Simulation summary

BaGd2PdO5 [P4/mbm] | PBEsol | lattice constant a 6.554 Å | lattice constant c 5.833 Å; vs experiment: a = 6.608, c = 5.873 Å (diffraction)
MgZrN2 [Pnma], (100) surface, 9.6 Å film | TM (remark: doubtful: it includes the strain energy of another functional's geometry) | surface energy 1.58 J/m2